Computed values

compound, symmetry, case, method, volume [Å³ per atom], measured
PtMnMgCuSe4, "P3m1, No. 156", -, r²SCAN+rVV10, 19, -
MnTi15C13, "R3m, No. 160", -, DFT (r2SCAN), 11, -
CoTa3B4, "Pnma, No. 62", -, DFT (r2SCAN), 10, -
ThK2Sb2, "Ibam, No. 72", ISPIN = 1, r²SCAN+rVV10, 46, -
Co2FeTi2Sb3, "Cm, No. 8", -, DFT (r2SCAN), 18, -
ThC, C2/m, -, DFT (r2SCAN), 20, ThC (Fm-3m): volume 24.46 Å³/atom (diffraction)
W3SiN6, "P-3m1, No. 164", -, DFT (r2SCAN), 10, -
Ga2ZnAs2, "R-3m, No. 166", -, r²SCAN+rVV10, 24, -